Simulation summary

compound & symmetry & method & remark & result & observed \\
\hline
chalcopyrite silver gallium telluride & - & the RPA on the bulk modulus (on r2SCAN's orbitals) & - & bulk modulus K calculated within the RPA 50.2 GPa & bulk modulus 41.21 GPa (powder) \\
hexagonal BiCeH$_2$Ni & P6$_3$/mmc & DFT-r2SCAN & - & enthalpy of formation -0.56 eV/atom & - \\
cubic K2LiAlF6 & Fm-3m & DFT-r2SCAN & - & incompressibility 58 GPa & - \\
tetragonal Al$_2$GeMgN$_4$ & I$\bar{4}$2m & DD-r2SCANH with spin-orbit coupling & - & theoretical band gap E$_g$ 5.58 eV & - \\
orthorhombic O$_5$Sc$_2$Ti & Cmc2$_1$ & G0W0 with the Bethe-Salpeter equation (from r2SCAN) & - & theoretical optical band gap (G0W0-BSE) 4.62 eV; lowest G₀W₀-BSE excitation energy at Q = 0 4.66 eV; theoretical binding energy of the exciton associated with the optical gap 0.90 eV & - \\
Sr4NdMn5O15 & C2/m & DFT-r2SCAN & 4f moments left out & net spin moment 0.00 Bohr magnetons per atom & - \\
trigonal Ti$_3$C$_2$H & P$\bar{3}$m1 & DFT-r2SCAN & the magnetic order is undecided & net spin moment 0.00 Bohr magnetons per atom & - \\
orthorhombic Cd$_4$SSe$_3$ & Pmn2$_1$ & r2SCAN+rVV10 & - & density ρ 5.42 g/cm^3; energy relative to the most stable decomposition products 2 meV/atom; cohesive energy 2.79 eV/atom & - \\